| formula | symmetry | case | theory | remark | result | observed |
|---|---|---|---|---|---|---|
| PdS (palladium(II) sulfide) | P4_2/mmc, no. 131 | Se_S, 12.5% Se | HSE06 | - | calculated widest gap near the Fermi level 0.907 eV; calculated gap between filled and empty levels 0.907 eV | undoped PdS (P42/m): optical gap = 1.6 eV (at an unstated temperature) |
| GaInTe3 | P2_1/c, no. 14 | (001) facet, 5.5 Å film | r2SCAN | - | calculated band gap 1.72 eV | - |
| V4C2PS | P-6m2, no. 187 | (11-20) facet, 4.6 Å film | HSE06 | - | work function 4.40 eV | - |
| V2Ti3C5 | C2/m, no. 12 | (010) facet, 4.2 Å film | HSE06 | - | density of states within about 0.2 eV of the Fermi level 0.312 states/eV per atom | - |
| RhLaSiN | P4/nmm, no. 129 | neutral V_La, 32-atom cell | AM05 | - | density of states within about 0.4 eV of the Fermi level 0.338 states/eV per atom | - |
| Sn2S3Se | Cm | sheet, 1 layer | LDA | - | hole mass (harmonic mean over directions) 0.440 m_e | - |
| In2PbF4 | - | neutral Pb-on-In antisite in a sheet, 28-atom cell | r2SCAN | doubtful | net spin moment of the cell 0.333 μB; largest spin moment on one atom 0.040 μB | - |
| Ir6Hf5Mg | C2/m, no. 12 | Ru_Ir (next to 6 Hf, 4 Ir and 2 Mg), 1 in 12 | HSE06 | - | density of states within about 0.4 eV of the Fermi level 0.317 states/eV per atom | - |
| ordered Cd0.25Zn0.5Hg0.25S0.25Te0.75 | Amm2, no. 38 | - | PBEsol | - | energy of formation -0.36 eV per atom | - |
| InRuI6 | C2, no. 5 | - | PBEsol+DMFT | - | largest lasting moment of a d shell in the paramagnet 0.839 μB; largest instantaneous moment of a d shell 1.522 μB | - |
| Ni7GaP2 | I4/mmm | neutral Ni vacancy (10-fold site), 50-atom cell | LDA | - | density of states within about 0.4 eV of the Fermi level 0.552 states/eV per atom | - |
| In6AlGaSb8 | Amm2 | - | HSE06 | doubtful: it includes the strain energy of another functional's geometry | energy of mixing from In3GaSb4 and In3AlSb4 in the I-42m structure -0.006 meV/atom | - |
| GaCuHf4C2 | P-6m2, no. 187 | Ni_Cu, 1 in 4 | r2SCAN+rVV10 | - | substitution energy -0.42 eV | - |
| HfZr2Ti3N6 | P2/m | neutral C interstitial, 24-atom cell, from the pure elements | r2SCAN | - | defect formation energy 3.45 eV | - |
| Sn2In2AuSb | R-3m, no. 166 | (10-10) facet, 9.2 Å film | PET-OMAD-S (machine-learned potential) | - | surface energy 0.40 J/m² | - |
| Mo6CaTe6 | P-6, no. 174 | - | HSE06 | - | calculated gap between filled and empty levels 0.000 eV | - |
| PdPt7Ge3Si5 | Pm, no. 6 | neutral V_Pt (next to 4 Ge, 4 Pt and 2 Si), 32-atom cell, from the pure elements | r2SCAN | - | defect formation energy 1.12 eV | - |
| ScIn2Ga2N5 | Cm | Al substituting for In (site 2 of 2), 1 in 6 | HSE06 | - | calculated widest gap near the Fermi level 2.456 eV; calculated gap between filled and empty levels 2.456 eV | - |
| SrSiO3 (strontium metasilicate) | Pna2_1, no. 33 | - | r2SCAN | - | calculated widest gap near the Fermi level 4.969 eV; calculated gap between filled and empty levels 4.969 eV | - |
| wurtz-stannite Cu2MgSiS4 | - | Lu_Mg, 1 in 4 | PBEsol | doubtful: the moment doesn't fit the electron count, so bands are partly filled on this k-mesh | net spin moment of the cell 0.873 μB; largest spin moment on one atom 0.105 μB | - |
| Ga9In2Mg | P4/mmm, no. 123 | - | PBEsol | - | density of states within about 0.4 eV of the Fermi level 0.377 states/eV per atom | - |
| BiGaPd2Ti2 | I-42d, no. 122 | - | r2SCAN | - | mean electron mass 0.88 electron masses | - |
| ordered In0.5Ga0.5Se0.25Te0.75 | P3m1, no. 156 | neutral Ga_In (site 2 of 2), 32-atom cell | GW (G₀W₀@r2SCAN) | doubtful | calculated widest gap near the Fermi level 0.243 eV; calculated gap between filled and empty levels 0.243 eV | - |
| YNa2KCl6 | R3, no. 146 | O_Cl (site 1 of 2), 1 in 18 | r2SCAN | - | net spin moment of the cell 1 μB; largest spin moment on one atom 0.885 μB | - |